crystal	space group	system	method	remark	heat of formation [eV per atom]	expt.
Sc4Zr5	I4/mmm	-	PET-OMAD-S (machine-learned potential)	-	0.01	-
YHBrI	P63mc	nanosheet, 1 layer	r²SCAN+D3(BJ)	-	-1.70	-
Rb3RhCl5F	Cm	-	DFT-r2SCAN	-	-1.86	-
HfTi2Te4Se2	C2/c	-	r²SCAN+D3(BJ)	-	-1.03	-
BaSiF6	Fm-3m	-	r²SCAN-L	doubtful: it includes the strain energy of another functional's geometry	-3.54	BaSiF6 (R-3m): formation enthalpy -2952 kJ/mol (standard-value table reproduced from Lange's Handbook)
Hf5ZrFeAs2	Amm2	-	DFT-PBEsol	-	-0.68	-
ScInW2O8	P-3m1	-	DFT-PBEsol	-	-2.30	-
SnGeSe2S	P21	-	PET-MAD-S 1.6 (machine-learned potential)	doubtful: it includes the strain energy of another functional's geometry	-0.39	-
Ni6Au2Sn4BiSb	P1	-	DFT-r2SCAN	-	-0.10	-
CoGa2Al6	Immm	-	DFT-HSE06	doubtful: it includes the strain energy of another functional's geometry	-0.12	-
Tl2WCl4Br2	C2/m	-	DFT-PBEsol	-	-0.86	-
ScZr3Cu4	P4/mmm	-	DFT-HSE06	doubtful: it includes the strain energy of another functional's geometry	-0.10	-
HfFePtAl	F-43m	-	DFT-HSE06	doubtful: it includes the strain energy of another functional's geometry	-0.69	-
Zr3Ir2RhGa3	P-62m	-	PET-OMat-S (machine-learned potential)	-	-0.86	-
Fe6Ga4Si3Ge5	Amm2	-	DFT (LDA)	doubtful: it includes the strain energy of another functional's geometry	-0.30	-
Nb5WMo4	P4/mmm	-	PET-OMAD-S (machine-learned potential)	-	-0.09	-
TiV2C	Cmcm	-	DFT-PBEsol	-	-0.44	-
Ba3Sr3Mg2	Immm	-	DFT-PBEsol	-	-0.02	-
CdAs2	Pna21	-	AM05	doubtful: it includes the strain energy of another functional's geometry	-0.02	CdAs2 (I4122): formation enthalpy -4.2 kcal/mol (298 K)
CSiGe2	Pmn21	-	BEEF-vdW	-	0.34	-
Zr3Ir2RhIn3	P-62m	-	DFT-r2SCAN	-	-0.76	-
EuIr2	Fd-3m	-	DFT-PBEsol	-	-0.57	-
Zr6ZnBiSb	P-6	-	optB88-vdW	doubtful: it includes the strain energy of another functional's geometry	-0.40	-
Mg3Pt2PdGa3	P-62m	-	r²SCAN+D3(BJ)-ATM	doubtful: it includes the strain energy of another functional's geometry	-0.69	-
Zr4PtIn2Ga	I4/mmm	-	DFT-r2SCAN	-	-0.60	-
BeZnSe2	Pmn21	-	r²SCAN+rVV10	doubtful: it includes the strain energy of another functional's geometry	-0.86	-
TaRuSi	Pnma	-	optB88-vdW	doubtful: it includes the strain energy of another functional's geometry	-0.54	-
BaIn4Bi2	P42/mnm	-	DFT-r2SCAN	-	-0.30	-
KGaSe2	C2/c	-	optB88-vdW	doubtful: it includes the strain energy of another functional's geometry	-1.01	-
Cs2KRbTe6	Cm	-	SCAN	doubtful: it includes the strain energy of another functional's geometry	-0.86	-
Sr2AgZn	Amm2	-	DFT-r2SCAN	-	-0.25	-
NaHg	Cmcm	-	DFT-PBEsol	-	-0.25	formation enthalpy -11 kcal/mol